With N12, we obtain for Cu2ZnSiS2Te2 in Fmm2, no. 42 a volume of 22 Å³/atom.
Calculations on a neutral Pt vacancy (next to 1 Nb and 11 Pt) in NbPt8 in I4/mmm (27-atom cell) with MVS yield a density of states within about 0.4 eV of the Fermi level of 0.718 states/eV per atom.
With DFT (PBEsol), we obtain for a neutral Y_Zn center in YRuZn2 in I4/mmm, no. 139 (32-atom supercell, elemental reference states) a formation energy of 1.3 eV.
Calculations on a Ru_Sb center in Sb2Se2Te in R-3m, no. 166 (1 out of 14) with HSE06 hybrid DFT (remark: doubtful: it includes the strain energy of another functional's geometry) yield a substitution energy of 0.2 eV.
Calculations on TiNb3Co8Al4 in Pm-3m with DFT (PBEsol) yield a density of states within about 0.4 eV of the Fermi level of 0.549 states/eV per atom, a spin polarisation near the Fermi level of 32.55 %, a largest spin moment on one atom of 0.891 μB, a magnetocrystalline anisotropy (positive for an easy axis) of 0.000 meV/atom, a magnetocrystalline anisotropy per volume (positive for an easy axis) of 0.000 MJ/m³ and an orbital moment of the most magnetic element of 0.029 μB.
With HSE06 hybrid DFT, we obtain for the (100) surface of CsBeF3 in P212121 (9.6 Å film) a computed smallest direct gap of 7.791 eV.
Calculations on InGa2P2Sb(010) surface in Cm, no. 8 (t_film = 8.2 Å) with SCAN+rVV10 yield an electron affinity of 4.0 eV.
Calculations on a Cu_Au center in Be12Au in I4/mmm, no. 139 (1 out of 4) with DFT (PBEsol) yield a density of states within about 0.4 eV of the Fermi level of 0.243 states/eV per atom.
With r2SCAN meta-GGA, we obtain for a neutral Y_Mg center in Mg3Y3PdAuCu in P3, no. 143 (27-atom supercell, elemental reference states) a formation energy of 0.6 eV.
Calculations on La4CSe3 in P2/c, no. 13 with HSE06 hybrid DFT yield a density of states within about 0.4 eV of the Fermi level of 0.314 states/eV per atom.
With DFT (PBEsol), we obtain for ordered Al0.5Ga0.5P0.5Sb0.5 in Pm, no. 6 a volume of 24 Å³/atom.
With PET-MAD-S 1.6 (machine-learned potential), we obtain for InGa4AlSb6 in Cm, no. 8 a bulk modulus of 48 GPa.
Calculations on a Se_N center in Hf3Zn3N in Fd-3m, no. 227 (1 out of 4) with N12 yield a density of states within about 0.4 eV of the Fermi level of 0.586 states/eV per atom.
With r2SCAN meta-GGA, we obtain for the (110) surface of Au2GaSn2 in Cmc21 (8.1 Å film) a mean distance to the nearest neighbour of 2.679 Å, a distance between the film's outermost nuclei of 7.696 Å and a shortest distance between two atoms of 2.555 Å.
With HSE06 hybrid DFT, we obtain for Ti3ZnN(10-10) surface in P6_3/mmc, no. 194 (t_film = 14.7 Å) (remark: doubtful: it includes the strain energy of another functional's geometry) a surface energy of 2.2 J/m2.
Calculations on ordered Hf0.5Ti0.5NiSi0.25Ge0.75 in Cm, no. 8 with SevenNet-l3i5 (machine-learned potential) yield a formation energy of -0.7 eV/atom.
With WC, we obtain for the (010) surface of Y2ScAlO6 in P21/c (8.3 Å film) an ionization potential of 5.9 eV.
With r²SCAN-L, we obtain for Co5Pd2 in C2/m, no. 12 a computed band gap of 0.0 eV.
With MS0, we obtain for the (010) surface of Ga2AlAsTe3 in Cm (4.1 Å film) an ionization potential of 5.7 eV.
With r²SCAN+D3(BJ), we obtain for W2TiMoS8 in Pmm2, no. 25 a density of states within about 0.4 eV of the Fermi level of 0.255 states/eV per atom.
With r2SCAN meta-GGA, we obtain for a neutral Va_Si center in ordered Si0.5Ge0.5 in P3m1, no. 156 (Si-rich case, periodic cell with 36 atoms) a formation energy of 3.0 eV.
With r2SCAN meta-GGA, we obtain for MoIr4Rh2Ga in P4/mmm, no. 123 a density of 16.73 g/cm³, a mean distance to the nearest neighbour of 2.700 Å, a lattice constant a of 5.440 Å, a lattice constant c of 3.824 Å, a mean distance from Rh to its 12 nearest neighbours of 2.715 Å and a mean distance from Ir to its 12 nearest neighbours of 2.715 Å.
Calculations on an Ag_Ti center in A15 Ti3Au (1 out of 24) with DFT (PBEsol) yield a density of states within about 0.4 eV of the Fermi level of 1.073 states/eV per atom.
With HISS, we obtain for a sheet of TaPt2S3Se3 in Cm (2 layers) a density of states within about 0.2 eV of the Fermi level of 0.273 states/eV per atom.
With HISS, we obtain for Ti4AuZnC2(11-20) surface in P-6m2, no. 187 (t_film = 7.6 Å) a computed band gap of 0.0 eV.
With DFT (PBEsol), we obtain for FeMn2CoNi8 in P-31m, no. 162 a magnetic moment of 1.1 μB/atom.
With DFT-LDA, we obtain for beta-cobalt(111) surface (t_film = 8.0 Å) (remark: doubtful) a magnetocrystalline anisotropy (positive for an easy axis) of 0.092 meV/atom and a magnetocrystalline anisotropy per area of the film (positive for an easy axis) of 1.167 mJ/m².
With r²SCAN+rVV10, we obtain for PbI2 in P3m1 a volume of 42 Å³/atom. In the lab, PbI2 (R-3m) shows a volume of 41.84 Å³/atom (diffraction).
With HSE06 hybrid DFT, we obtain for a Br_Cl center (site 4 of 4) in Li3CuCl4 in R3m, no. 160 (1 out of 16) (remark: doubtful: it includes the strain energy of another functional's geometry) a substitution energy of 0.5 eV.
Calculations on a Te_Ga center in wurtzite gallium nitride (1 out of 18) with optB86b-vdW (remark: doubtful: it includes the strain energy of another functional's geometry) yield a substitution energy of 6.3 eV.
Calculations on Fe2PdMn6 in C2/m with DFT (PBEsol) (remark: not the ground state; doubtful) yield a lattice constant a of 7.914 Å, a lattice constant b of 3.491 Å, a lattice constant c of 7.567 Å, a density of 9.206 g/cm³, a mean distance to the nearest neighbour of 2.409 Å and a β of the conventional cell of 109.1 °.
Calculations on ScAgGe(11-20) surface in P-6m2, no. 187 (t_film = 8.6 Å) with vdW-DF-cx (remark: doubtful: it includes the strain energy of another functional's geometry) yield a surface energy of 1.5 J/m2.